Within DFT-PBEsol, tetragonal K₂TaVS₆ (space group P4/mmm, no. 123) (remark: doubtful) is found to have a density of states within about 0.2 eV of the Fermi level of 0.551 states/eV per atom.

MgZnSc4O8 (space group F-43m) (+2.4% uniaxial strain along [001]) was studied in DFT-PBEsol, where its volume equals 11.9 Å³/atom.

orthorhombic MnZnTiO₄ (space group Imma, no. 74) was studied in DFT-PBE, where its longest distance from O to its first shell of neighbours equals 2.245 Å.

Within DFT (LDA), an ultrathin sheet of CdSeMoO₆ (strained +3% along both in-plane axes) is found to have a calculated smallest direct gap of 3.256 eV.

monoclinic In₆P₅Sb (space group Cm, no. 8) (+1% axial strain in the [100] direction) was studied in PET-OMAD-S (machine-learned potential), where its energy relative to the unstrained cell equals 0.431 meV/atom and its uniaxial stress, positive in tension equals 0.526 GPa.

Within DFT-r2SCAN, antifluorite Na₂S (remark: doubtful: it includes the strain energy of another functional's geometry) is found to have a formation energy of -1.29 eV/atom. Experiment gives Na2S (Fm-3m) a formation enthalpy of -364.8 kJ/mol (298 K).

β-Hg₂MoO₄ (space group P2₁/c, no. 14) (+1.6% axial strain in the [001] direction) was studied in HSE06@PBE (remark: doubtful: the k-points may have missed a band edge, or a crossing of bands), where its calculated band gap equals 2.92 eV.

tetragonal ordered PbSe₀.₅Te₀.₅ (space group P4̄m2, no. 115) was studied in DFT-PBE, where its density equals 5.757 g/cm³, its mean distance to the nearest neighbour equals 3.033 Å, its lattice constant a equals 5.028 Å, its lattice constant c equals 7.084 Å and its mean distance from the Pb site to its 4 nearest neighbours equals 3.078 Å.

tetragonal Si₅C₃Ge₂ (space group I4̄m2, no. 119) (biaxial ε∥ = +1.5%, (001) plane) was studied in DFT-r2SCAN, where its density of states within about 0.2 eV of the Fermi level equals 0.130 states/eV per atom, its energy relative to the unstrained cell equals 3.989 meV/atom and its mean in-plane stress, positive in tension equals 2.763 GPa.

Within PET-OMat-S (machine-learned potential), TaTiRu3Co3 (space group P4mm) is found to have a formation energy of -0.20 eV/atom.

CdHg2Zn2Te5 (space group Imm2) (+1.5% uniaxial strain along [100]) was studied in PET-OMAD-S+D3(BJ) (machine-learned potential), where its lowest optical phonon at the zone centre (negative if imaginary) equals 10.99 cm⁻¹.

trigonal HgSnNAs (space group P3m1, no. 156) was studied in PET-OMAD-S (machine-learned potential), where its elastic constant C44 equals 17.08 GPa, its Poisson's ratio (Hill average) equals 0.323, its longitudinal speed of sound in a polycrystal equals 3.645 km/s, its transverse speed of sound in a polycrystal equals 1.866 km/s and its elastic Debye temperature equals 221.7 K.

orthorhombic TlBiW₂O₆ (space group Pmm2, no. 25) was studied in DFT (LDA), where its density of states within about 0.2 eV of the Fermi level equals 0.325 states/eV per atom.

Within MACE-MPA-0 (machine-learned potential), NaLiNb2O6 (space group R32) (remark: without LO-TO splitting) is found to have a highest zone-center phonon of 879 cm-1.

Within DFT (LDA), cubic LiCl (space group F4̄3m, no. 216) is found to have a volume of 18.9 Å³/atom. Experiment gives LiCl (Fm-3m) a volume of 17.00 Å³/atom (diffraction).

tetragonal BiOCl (space group P4/nmm, no. 129) was studied in PBE0@PBE, where its calculated band gap equals 4.32 eV. When it is measured, the band gap is 3.21 eV (undoped).

trigonal ordered HgAg₂Cl₂.₅Br₀.₅ (space group P3m1, no. 156) was studied in PET-OMAD-S (machine-learned potential), where its volume equals 28.1 Å³/atom.

trigonal NbW₂Mo₃C₆ (space group P3m1, no. 156) (+4.5% [112̄0] uniaxial strain, lateral dimensions fixed) was studied in DFT-r2SCAN, where its mean distance to the nearest neighbour equals 2.205 Å, its shortest distance from Mo to its first shell of neighbours equals 2.178 Å and its longest distance from Mo to its first shell of neighbours equals 2.264 Å.

orthorhombic ZrSi₂O₆ (space group C222, no. 21) (biaxial ε∥ = +4.5%, (001) plane) was studied in DFT-PBE, where its longest distance from O to its first shell of neighbours equals 1.645 Å and its strain normal to the (001) plane equals -5.981 %.

Within GLLB-SC, trigonal ordered W₀.₂₅Mo₀.₇₅Se₁.₂₅Te₀.₇₅ (space group P3m1, no. 156) (at 2 GPa) is found to have a calculated smallest direct gap of 0.855 eV.

LiNbNCl (space group P-6m2) (+1.6% biaxial strain in the (0001) plane) was studied in optB86b-vdW, where its density of states within about 0.2 eV of the Fermi level equals 0.555 states/eV per atom.

Within optB88-vdW, CsCl-type CsBr (space group Pm3̄m, no. 221) is found to have an electron effective mass of 0.30 m_e.

Within DFT-PBEsol, orthorhombic ZrTaGe₂ (space group Pmm2, no. 25) (at 2.5 GPa) is found to have a volume of 17.4 Å³/atom.

Within DFT-PBE, orthorhombic HfTi₄C₂N₃ (space group Imm2, no. 44) is found to have a longest distance from Ti to its first shell of neighbours of 2.246 Å.

Cs2Zn3N2S (space group P6/mmm) was studied in AM05, where its electron effective mass equals 0.23 m_e.

trigonal Ag₅SnPbO₆ (space group P312, no. 149) (-0.75% axial strain in the [112̄0] direction) was studied in DFT-r2SCAN, where its volume equals 14.7 Å³/atom.

rhombohedral Sn₃SSe₅ (space group R3, no. 146) (biaxial ε∥ = -0.75%, (0001) plane) was studied in PBE+D3(BJ), where its electron effective mass equals 0.30 m_e.

Within DFT-PBEsol, cubic ordered Sr₀.₅Ba₀.₅RuO₃ (space group Fm3̄m, no. 225) (at 8 GPa) is found to have a spin polarisation near the Fermi level of 7.96 % and a largest spin moment on one atom of 0.798 μB.

trigonal YScAl₂O₆ (space group P3̄m1, no. 164) (biaxial ε∥ = -2.4%, (101̄0) plane) was studied in DFT-r2SCAN, where its calculated band gap equals 4.74 eV.

Within DFT-r2SCAN, orthorhombic YAgV₂O₆ (space group Pmn2₁, no. 31) is found to have a calculated gap between filled and empty bands at the mesh's k-points, which can be wider than the band gap (0 if under 0.1 eV) of 0.30 eV.

Within DFT-PBEsol, Sr2ZrTiO6 (space group Pmm2) (on the lattice of Ba2ZrTiO6) is found to have a calculated band gap of 2.39 eV.

Nb6InSn (space group Pm-3) was studied in revPBE, where its calculated band gap equals 0.00 eV.